crystal & space group & system & functional & V/N [Å^3/atom] & experimental value \\
\hline
C8H8Br4 & P21/c & at 2 gigapascals & rVV10 & 11.8 & C8H8Br4 (P21/c) at ambient pressure: volume = 13.40 Å³/atom (173 K, diffraction) \\
AgCd2AlSe4 & Cm & - & PBEsol & 26.2 & - \\
GaN & Fmm2 & - & vdW-DF3-opt1 & 13.3 & GaN (P63mc): volume = 11.52 Å³/atom (diffraction) \\
Al5NAs2Sb2 & R3m & - & r2SCAN & 22.7 & - \\
ordered NbAs0.5P0.5 & Cm & - & r2SCAN & 16.7 & - \\
NaUO4 & R-3m & +1.2% biaxial strain in the (0001) plane & r2SCAN & 13.5 & unstrained NaUO4 (R-3m): volume = 13.28 Å³/atom (diffraction) \\
TaNb3W2Mo6 & Immm & - & PBEsol & 16.0 & - \\
Cu3Ag6In2 & C2/m & - & MACE-MPA-0 (machine-learned potential) & 17.1 & - \\
hcp Ru & P63/mmc & - & SevenNet-0 (machine-learned potential) & 13.9 & volume = 13.55 Å³/atom (diffraction) \\
Ce2Ag2O2TeS & Imma & - & MACE-MPA-0 (machine-learned potential) & 20.0 & - \\
SrGaSiH & P3m1 & +2.4% biaxial strain in the (10-10) plane & r2SCAN & 19.5 & unstrained SrGaSiH (P3m1): volume = 19.00 Å³/atom (diffraction) \\
Mg2Ni3Si Laves phase & - & - & TM & 12.8 & - \\
HfZrTi2Si8 & Pm & - & SevenNet-l3i5 (machine-learned potential) & 15.5 & - \\
Ba6Ni5O15 & R32 & - & MACE-MPA-0 (machine-learned potential) & 14.4 & - \\
V3B2 & P4/mbm & -1.6% biaxial strain parallel to (001) & SevenNet-l3i5 (machine-learned potential) & 9.8 & unstrained V3B2 (P4/mbm): volume = 10.02 Å³/atom (diffraction) \\
Mg2MoO5 & C2 & - & r2SCAN & 11.9 & - \\
CsBaP & F-43m & - & BLYP & 45.3 & - \\
C10H7Cl2NO3S & P-1 & - & r2SCAN+D3(BJ) & 12.0 & - \\
Ta2Ni12AlGa & I4/mmm & - & PBEsol & 11.4 & - \\
Cs3AuGe4 & Pmmn & - & PET-OMat-S+D3(BJ) (machine-learned potential) & 35.6 & volume = 35.69 Å³/atom (diffraction) \\
Y4IrNi3 & I4/mmm & - & r2SCAN & 19.4 & - \\
Zr4S5Se2Te & P3m1 & at 2 GPa & rev-vdW-DF2 & 22.6 & - \\
Hg3Cd5S7Se & P3m1 & - & r2SCAN & 26.1 & - \\
YZrGe & P4/nmm & - & PBEsol & 22.4 & - \\